Computed values

PBEsol predicts that a (100)-oriented magnesium sulfate surface in I41/amd (slab thickness = 9.9 Å) has an IP of 7.83 eV. SG4 gives a (0001)-oriented Ti4Al3 surface in P63/m (slab thickness = 4.5 Å) an electron work function of 4.31 eV. HSE06 predicts that Ru substituting for Sc in rock-salt ScN in Fm-3m (1 in 16) has a computed widest band gap in the vicinity of the Fermi level of 0.853 eV, a computed HOMO-LUMO gap of 0.000 eV, a total spin magnetic moment of the cell of 1 Bohr magnetons and a largest local spin magnetic moment μ_spin of 0.775 Bohr magnetons. As measured, undoped ScN (rock salt, Fm-3m) has a band gap of 1.2 eV (ARPES). r2SCAN gives the point defect Ca_Sr× (14-fold site) in Sr4CaAl9 in R-3m (calculated in a cell of 28 atoms) an average DOS within approximately ±0.4 eV of the Fermi level of 0.413 states/eV per atom. PBEsol predicts that the point defect v_Ni× (site 2 of 3) in CoNi3Al2 in P4mm (calculated in a cell of 24 atoms) has a near-E_F spin polarization of -24.72 % and a largest local spin magnetic moment μ_spin of 0.856 Bohr magnetons. PBEsol predicts that the point defect Pb_As in ScPd4As2 in P42/mnm (substitution level 1/8) has a ΔE_sub of 1.24 eV. PET-OMat-S (machine-learned potential) gives HfPtNiZn in I-4m2 a shear modulus (VRH average) of 38.38 GPa, a polycrystalline Young's modulus (Hill) of 107.0 GPa, a single-crystal elastic constant C11 of 174.5 GPa, a single-crystal elastic constant C12 of 159.9 GPa, a single-crystal elastic constant C13 of 157.1 GPa and a single-crystal elastic constant C33 of 235.9 GPa. r²SCAN+D3(BJ)-ATM gives a (100)-oriented Ti2Pd2Ag surface in P4/mbm (slab thickness = 14.8 Å) a surface energy γ of 2.19 J/m². HSE12 gives Zr3PtPd2Zn3 in P31m an average DOS within approximately ±0.4 eV of the Fermi level of 0.481 states/eV per atom. PET-OMat-S (machine-learned potential) predicts that the point defect Ta_Hf in HfVMn4 in F-43m (substitution level 1/4) has a ΔE_sub of 0.04 eV. HSE06 predicts that a (010)-oriented Sc2Ru3Al surface in Cmmm (slab thickness = 6.6 Å) (remark: doubtful) has an average DOS within approximately ±0.2 eV of the Fermi level of 0.559 states/eV per atom. r2SCAN gives CaIr2SiGe in P4/nmm a cell length a of 4.171 Å and a unit-cell parameter c of 9.919 Å. r2SCAN predicts that the point defect v_Co× in TiRhCo4 in F-43m (24 atoms per supercell, pure elements as reference) (remark: doubtful) has a ΔE_f of 1.40 eV. HISS gives the (11-20) surface of ScIn3GaN5 in R3m (3.4 Å film) an EA of 3.04 eV. PET-OMat-S (machine-learned potential) predicts that Mn8FeNi3As4 in P-43m has a shear modulus (VRH average) of 26.64 GPa, a polycrystalline Young's modulus (Hill) of 75.43 GPa, an ω_max(Γ) of the simulation cell of 272.4 cm⁻¹, a mixing energy relative to Mn2FeAs and Mn2NiAs in the F-43m structure of -1.675 meV/atom and a ν_VRH of 0.416. BEEF-vdW predicts that the point defect S_Te in Sc5SbTe4 in I4/m (substitution level 1/12) (remark: doubtful: it includes the strain energy of another functional's geometry) has a ΔE_sub of -1.81 eV. LDA predicts that Zr2Al3 in Fdd2 has an average DOS within approximately ±0.4 eV of the Fermi level of 0.607 states/eV per atom. r2SCAN predicts that the (100) surface of CaLaZn in I4mm (7.2 Å film) has an average DOS within approximately ±0.2 eV of the Fermi level of 1.057 states/eV per atom. PET-MAD-S 1.6 (machine-learned potential) predicts that RuPtP in F-43m has a longitudinal wave speed c_L in a polycrystal of 5.404 km s⁻¹, a transverse acoustic velocity v_T in polycrystalline form of 2.730 km s⁻¹ and a Θ_D (elastic) of 373.5 K. HSE06 predicts that a (110)-oriented MgCu2SiS2Se2 surface in Fmm2 (slab thickness = 13.8 Å) has a computed energy gap of 2.21 eV. PBEsol predicts that LaCoPb2Si in Fmm2 has an average volume per atom of 22.3 A^3/atom. r²SCAN+rVV10 predicts that the point defect Cu_Si in X1-LSO (substitution level 1/4) has a total spin magnetic moment of the cell of 3 Bohr magnetons and a largest local spin magnetic moment μ_spin of 1.049 Bohr magnetons. r2SCAN gives a (100)-oriented Ti2Co3Al surface in Cmmm (slab thickness = 8.2 Å) (remark: doubtful) an electron work function of 4.53 eV. r2SCAN gives the point defect v_Mn× in Mn2RuC6N6 in P-31m (calculated in a cell of 30 atoms) a computed widest band gap in the vicinity of the Fermi level of 1.060 eV and a computed HOMO-LUMO gap of 1.019 eV.